Q: What does r2SCAN meta-GGA give for YAlGeO<sub>5</sub> [Pbam, orthorhombic]?
A: The mean atomic volume is 11 Å3/atom.

Task: estimate the r²SCAN+rVV10 result for F6K2Th [#189].
Answer: mean atomic volume 15 Å3/atom

Q: What does r2SCAN meta-GGA give for MgMnGe [P4/nmm, tetragonal]?
A: The mean atomic volume is 18 Å3/atom.
In experiments on MgMnGe (P4/nmm), the volume is 17.14 Å³/atom (diffraction).

Q: What does r2SCAN meta-GGA give for BeHSCl [Cc]?
A: The mean atomic volume is 17 Å3/atom.

Task: estimate the rev-vdW-DF2 result for Hg<sub>3</sub>(SO<sub>4</sub>)S<sub>2</sub> [R3m, rhombohedral].
Answer: mean atomic volume 24 Å3/atom

Task: estimate the r2SCAN meta-GGA result for PtCuSi [Pnma, orthorhombic].
Answer: mean atomic volume 14 Å3/atom

Q: What does r²SCAN+rVV10 give for CsI4Sc [#82]?
A: The mean atomic volume is 46 Å3/atom.

Task: estimate the r2SCAN meta-GGA result for CaAu<sub>2</sub> [I4/mmm, tetragonal].
Answer: mean atomic volume 21 Å3/atom
Experiment gives CaAu2 (Imma) a volume of 21.88 Å³/atom (diffraction).